{"formula": "ordered PtS1.25Se0.75", "sg": "Pm", "xc": "vdW-DF-C09", "computed energy gap [eV]": 0.2}
{"formula": "CsNa2TaS4", "sg": "I-42m", "xc": "Hartree-Fock", "polycrystalline shear modulus in the Voigt-Reuss-Hill approximation [GPa]": 9.17, "Young's modulus (Voigt–Reuss–Hill average) [GPa]": 23.55, "elastic constant C11 [GPa]": 37.01, "elastic constant C12 [GPa]": 15.21, "elastic constant C13 [GPa]": 11.66, "elastic constant C33 [GPa]": 21.05}
{"formula": "AlBP2", "sg": "P-4m2", "case": "P = 8 GPa", "xc": "PBEsol on HSE06 bands with spin–orbit coupling", "remark": "doubtful", "electron mobility (directional average, 300 K) [cm²/(V s)]": 308.9, "basal-plane component of the electron mobility tensor at 300 K [cm²/(V s)]": 273.3, "c-axis electron mobility at 300 K [cm²/(V s)]": 380.1, "out-of-plane (c-axis) hole mobility at 300 K [cm²/(V s)]": 515.0}
{"formula": "CuAgCdSnS4", "sg": "I-4", "xc": "HSE06", "atomic volume [Å³/atom]": 23}
{"formula": "MgZn2S3", "sg": "P3m1", "xc": "LDA", "computed minimum direct band gap [eV]": 2.288}
{"formula": "ordered LaSe0.5S1.5", "sg": "Imm2", "xc": "r2SCAN", "⟨dNN⟩ for S [Å]": 2.633}
{"formula": "Ge3S2Se4", "sg": "P-3m1", "xc": "LDA (VWN)", "density of states N(E) averaged over approximately EF ± 0.2 eV [states/eV per atom]": 0.237}
{"formula": "cubic rhenium trioxide", "xc": "SOGGA", "remark": "without LO-TO splitting", "highest phonon wavenumber at q = 0 (without LO–TO splitting) [cm-1]": 728}
{"formula": "ordered Hf1.5Zr0.25Ti0.25Pd", "sg": "I4mm", "xc": "PET-MAD-S 1.6 (machine-learned potential)", "atomic volume [Å³/atom]": 19}
{"formula": "Mo2GaC", "sg": "R3m", "xc": "HISS", "density of states N(E) averaged over approximately EF ± 0.2 eV [states/eV per atom]": 0.349, "mean carrier speed at the Fermi energy [10⁵ m/s]": 6.228}
{"formula": "MgBeC4", "sg": "Cmmm", "xc": "HSE06+BSE", "RI at 589 nm (incl. excitons)": 2.314}
{"formula": "ordered GeS0.5Se0.5", "sg": "R-3m", "observed": "GeS0.5Se0.5 (alloy, Pnma): band gap = 1.38 eV (polarised absorption and photoreflectance)", "xc": "AM05", "computed energy gap [eV]": 0.0}
{"formula": "Na2TeBr4I2", "sg": "C2/m", "xc": "SCAN", "computed energy gap [eV]": 1.9}
{"formula": "ordered Ga0.8Al0.2Sb0.2As0.8", "sg": "R3m", "xc": "MACE-MPA-0 (machine-learned potential)", "frequency of the lowest Γ-point optical mode (negative values denote imaginary frequencies) [cm-1]": 36.25}
{"formula": "ZnInF5", "sg": "C2/c", "xc": "PBEsol", "atomic volume [Å³/atom]": 14}
{"formula": "Y2RuZn", "sg": "P4/mmm", "xc": "PBEsol", "incompressibility [GPa]": 86}